Computed values

DFT (PBEsol) run on ordered HgS0.5Se0.5 (P3m1) finished: minimum optical phonon frequency ω_min at the Γ point (imaginary modes negative) = 21.05 1/cm
mBJ run on ZnGeO2 (P4mm), at 1 GPa finished: mh* (harmonic average over directions) = 0.946 m_e
DFT (PBEsol) run on MoTiN2 (P-6m2), at 4 GPa finished: minimum optical phonon frequency ω_min at the Γ point (imaginary modes negative) = 188.4 1/cm
WC run on ordered Hf0.5Ti0.5N (Pmmn), +1.5% biaxial strain in the (001) plane, other dimensions held finished: DOS within ~0.2 eV of EF = 0.386 states/eV per atom
MACE-MPA-0 (machine-learned potential) run on AlZnScC2 (P-4m2) finished: volume = 13.6 Å^3/atom
DFT (PBE) run on ordered NiGe0.5Si0.5 (P21/m) finished: volume = 13.0 Å^3/atom
r2SCAN meta-GGA run on B2 AlRu (Pm-3m) finished: c44 = 136.7 GPa, VRH Poisson's ratio = 0.277, polycrystalline longitudinal elastic wave velocity vl = 6.888 km/s, vt (polycrystal) = 3.828 km/s, Debye temperature (elastic) = 536.3 K [lab value: Poisson's ratio = 0.28 (polycrystal, experimental column of Table 8)]
HSE06@PBE run on BiGaInCl (P63mc) finished: calculated band-gap energy = 0.15 eV
SevenNet-l3i5 (machine-learned potential) run on Ga3As2Sb (P3m1) (remark: without LO-TO splitting) finished: highest-frequency Γ mode without LO–TO splitting = 228 1/cm
DFT (PBE) run on PdPtSi2 (Pmn21), -1% biaxial strain in the (001) plane finished: first-shell Si bond distance (max.) = 2.825 Å, strain along the (001) plane normal = 1.073 %
DFT (PBEsol) run on Mn5Ga3Al2 (C2/m) finished: calculated band-gap energy = 0.00 eV
DFT (PBE) run on AlMnLa2O6 (P4/mmm), at 8 GPa finished: unit-cell edge length a = 3.814 Å, lattice parameter c = 7.571 Å, D_calc = 6.872 g/cc, mean nearest-neighbour (NN) spacing = 2.046 Å
GFN1-xTB (tight binding) run on fcc Ir (Fm-3m), +0.75% biaxial strain in the (111) plane finished: volume = 15.4 Å^3/atom [lab value: unstrained Ir (Fm-3m): volume = 14.15 Å³/atom (diffraction)]
PBE0@PBE run on HfOS (P213), +1.5% biaxial strain in the (001) plane, other dimensions held finished: calculated band-gap energy = 4.77 eV
DFT (PBE) run on LiAgF2 (R-3m), -3% uniaxial strain along [1-100] finished: unit-cell edge length a = 2.984 Å, lattice parameter c = 18.94 Å, D_calc = 5.106 g/cc, mean nearest-neighbour (NN) spacing = 2.029 Å, d_min(F–first shell) = 2.012 Å, first-shell F bond distance (max.) = 2.079 Å
DFT (PBEsol) run on ordered Sn0.875Ge0.125 (Cm) finished: volume = 33.2 Å^3/atom
PBE+U run on V3NiO6F2 (Amm2) finished: formation enthalpy = -2.40 eV per atom
DFT (PBEsol) run on RhVHf2 (P4/mmm), P4/mmm order with 67% unlike pairs finished: net magnetic moment μ = 0.43 Bohr magnetons per atom
r2SCAN+D3(BJ)-ATM run on beta-H2CdO2, -0.5% uniaxial strain along [0001] finished: volume = 9.8 Å^3/atom [lab value: unstrained H2CdO2 (Cm): volume = 9.85 Å³/atom (diffraction)]
r2SCAN meta-GGA run on cubic BAs (F-43m) finished: orientationally averaged electronic relative permittivity εr,∞ = 9.317, mean long-wavelength refractive index = 3.052, linear birefringence (e-ray index minus o-ray index) = 0.000 [lab value: refractive index = 3.29 (zincblende, 298 K)]
DFT (PBEsol) run on GaV6Ge (Pm-3), -1% biaxial strain in the (001) plane finished: D_calc = 7.069 g/cc, mean nearest-neighbour (NN) spacing = 2.388 Å, d_min(Ga–first shell) = 2.638 Å, first-shell Ga bond distance (max.) = 2.661 Å, strain along the (001) plane normal = 1.470 %
r2SCAN+rVV10 run on NiPt3S4 (R3m) finished: calculated band-gap energy = 0.00 eV
DFT (PBEsol) run on ordered Ge0.25Si0.75O2 (C2), -1.2% uniaxial strain along [010] finished: first-shell O bond distance (max.) = 1.743 Å, average transverse strain = 0.025 %
DFT (PBEsol) run on SrTiO3 (R3m), on the lattice of BaTiO3 finished: mh* (harmonic average over directions) = 1.322 m_e
PBE+D4 run on CsCl-type AuCs (Pm-3m), +2.4% uniaxial strain along [001] finished: volume = 40.6 Å^3/atom [lab value: unstrained AuCs (Pm-3m): volume = 38.71 Å³/atom (diffraction)]
DFT-LDA run on Ga4PAsSb2 (I-4) finished: c13 = 48.82 GPa, c33 = 104.6 GPa, c44 = 52.34 GPa, VRH Poisson's ratio = 0.248, calculated Vickers hardness (empirical relation) = 6.185 GPa, polycrystalline longitudinal elastic wave velocity vl = 4.747 km/s
DFT (PBE) run on ordered HgS0.5Te0.5 (R3m) finished: volume = 32.1 Å^3/atom
r2SCAN meta-GGA run on ordered Hf0.5Ti0.5O2 (Pc) finished: formation enthalpy = -3.63 eV per atom [lab value: HfTiO4 (orthorhombic alpha-PbO2 type, disordered, Pbcn): formation enthalpy = -2034 kJ/mol (powder, 298 K, oxide-melt solution calorimetry with tabulated oxide enthalpies)]
r2SCAN+D4 run on ordered HgSe0.25Te0.75 (R3m) finished: volume = 33.6 Å^3/atom
DFT (PBE) run on Ru2HfSrSi2 (P4mm) finished: volume = 20.6 Å^3/atom
PBE+D3(BJ) run on VSe2 (P-3m1), on the lattice of SnSe2 finished: DOS within ~0.2 eV of EF = 1.191 states/eV per atom, spin polarisation near the Fermi level = 83.10 %, maximum site-projected spin moment = 1.467 μ_B
DFT-LDA run on ZrTiO4 (Cmmm) finished: volume = 11.2 Å^3/atom